{"formula": "V2MnO5", "sg": "No. 63", "xc": "r2SCAN+U", "largest atomic moment [μB]": 4.10, "magnetisation [T]": 0.00, "lead of parallel spins over the best other order [meV per magnetic atom]": -7}
{"formula": "Fe7Mn6", "sg": "No. 166", "xc": "r2SCAN", "largest atomic moment [μB]": 3.80, "magnetisation [T]": 0.00, "size of the spin polarisation at Fermi level [%]": 0.00}
{"formula": "Gd(OH)3", "sg": "P63/m", "xc": "r2SCAN", "largest atomic moment [μB]": 6.91, "magnetisation [T]": 0.00, "lead of parallel spins over the best other order [meV per magnetic atom]": -1, "experiment": "saturation moment per atom 0.9986 μB (powder, in a saturating field, 2 K, SQUID magnetisation)"}
{"formula": "NiPr2O4", "sg": "No. 139", "xc": "r2SCAN+U", "remark": "4f moments left out", "largest atomic moment [μB]": 1.59, "magnetisation [T]": 0.00, "lead of parallel spins over the best other order [meV per magnetic atom]": -148}